Calculated properties

AlB2-type chromium diboride (P6/mmm), (0001) in-plane biaxial strain of +3% / BEEF-vdW (remark: doubtful) / total energy per atom referenced to zero strain: 24.68 meV/atom / mean biaxial stress (tension positive): 16.46 GPa
Ti4AlC2S (P-6m2) / PET-OMAD-S (machine-learned potential) / elastic constant C44: 122.7 GPa / Poisson's ratio (Hill): 0.200 / polycrystalline longitudinal sound velocity: 8.182 km s⁻¹ / transverse acoustic velocity vT in polycrystalline form: 5.008 km s⁻¹ / elastic-constant Debye temperature TD: 702.5 K
Ba2Bi2O7 (C2/m), (010) in-plane biaxial strain of -1.2% / DFT (r2SCAN) / lattice parameter a: 7.252 angstrom / cell length b: 11.60 angstrom / c-axis length: 5.779 angstrom / density: 5.650 g/cm3 / average nearest-neighbour interatomic distance: 2.111 angstrom / distance from barium to the closest atom in its first coordination shell: 2.574 angstrom
chalcopyrite silver aluminium selenide, (001) in-plane biaxial strain of +0.5% / hybrid DFT (HSE06) / computed band gap: 2.32 eV; vs experiment: unstrained AgAlSe2 (I-42d): band gap 2.5 eV
C10H10Cl4N2Pt (C2/m) / r²SCAN+D3(BJ) (remark: doubtful) / harmonic average of the effective mass of holes over crystal directions: 5.110 m_0
Ag6Si2O7 (silver pyrosilicate) (P2/c), uniaxial strain ε = +1.5% along [010] / r²SCAN0 / computed band gap: 2.43 eV
Pt5CuP (P4/mmm) / DFT (PBEsol) / computed band gap: 0.00 eV
C5H5NO3 (P-1) / optPBE-vdW (remark: doubtful) / me*: 3.38 m_0
SrCuMnGe2 (C2) / HSEsol (remark: not the ground state) / average DOS within approximately ±0.4 eV of the Fermi level: 0.291 states/eV per atom / spin polarization ratio near the Fermi energy: 6.25 % / largest on-site spin moment: 3.925 μ_B
SiNH6F (R3m) / HSE06+D3 / computed min. direct gap: 6.638 eV
ordered Sn0.2Ge0.8S (C2/m) / SevenNet-l3i5 (machine-learned potential) / lowest zone-center optical phonon frequency (negative if imaginary): -100.9 cm⁻¹
bcc lanthanum, at p = 2 GPa / DFT (r2SCAN) / average DOS within approximately ±0.2 eV of the Fermi level: 2.660 states/eV per atom / ⟨vF⟩: 3.136 10⁵ m/s / elastic constant C11: -20.59 GPa / elastic constant C12: 54.49 GPa / elastic constant C44: 0.19 GPa; vs experiment: La (bcc, Im-3m) at ambient pressure: C44 10 GPa (bcc phase, stabilised by temperature)
CaRuIn (Pnma) / DFT (r2SCAN) (remark: doubtful: two programs disagree under PBEsol) / c-axis length: 8.144 angstrom
MnFe2Co4Pt2 (P3m1) / PET-OMat-S (machine-learned potential) / bulk modulus B0: 160 GPa
Al5RhPt2 (P3m1) / DFT (r2SCAN) / ΔEf: -0.46 eV per atom
CsRuO3 (R-3m) / DFT (r2SCAN) / ΔEf: -1.35 eV per atom
UAg2Si2 (I4/mmm) / optB88-vdW / volume: 18.6 Å³/atom
InSnBi (Pnma), (010) in-plane biaxial strain of +1.5% / MACE-MPA-0 (machine-learned potential) / volume: 30.6 Å³/atom
orthorhombic barium disilicide / MACE-MPA-0+D3(BJ) (machine-learned potential) / volume: 27.8 Å³/atom; vs experiment: volume 29.03 Å³/atom (diffraction)
ordered Ge1.5Si1.5C2 (Imm2), +0.75% [010]/[100] shear strain / PET-OMat-S (machine-learned potential) / total energy per atom referenced to zero strain: 0.196 meV/atom / τ_shear: 0.579 GPa
BaRu2SiP (I4mm), uniaxial strain ε = -3% along [001] / r²SCAN+SOC / volume: 19.8 Å³/atom
Pb2ZrO2Se2 (I4/mmm) / hybrid DFT (HSE06) / computed band gap: 1.76 eV
high-temperature hexagonal barium monoaluminate, (0001) in-plane biaxial strain of +2.4% / optPBE-vdW (remark: doubtful) / harmonic average of the effective mass of holes over crystal directions: 2.718 m_0
MgZr2Mo (P4/mmm) / PBEsol+DMFT / largest long-lived d-shell local moment in the paramagnetic state: 0.115 μ_B / max. instantaneous d moment: 1.723 μ_B / ratio of the quasiparticle effective mass to the band mass: 1.040